Experimentally, BaWO4 (I41/a) has a refractive index of 1.84 (tetragonal, at 1064 nm). At the HSE06+BSE level, scheelite-type barium tungstate (space group #88) shows an Eb (lowest direct exciton) of 2.076 eV, an EX (lowest bright state) of 4.645 eV and a n_BSE(589 nm) of 1.919. Experimentally, MgO (Fm-3m) has an exciton binding of 0.08 eV (by optical reflectance) and a refractive index of 1.74 (mean index). At the HSE06+BSE level, B4 magnesia shows an Eb (lowest direct exciton) of 0.669 eV, an EX (lowest bright state) of 4.502 eV and a n_BSE(589 nm) of 1.774.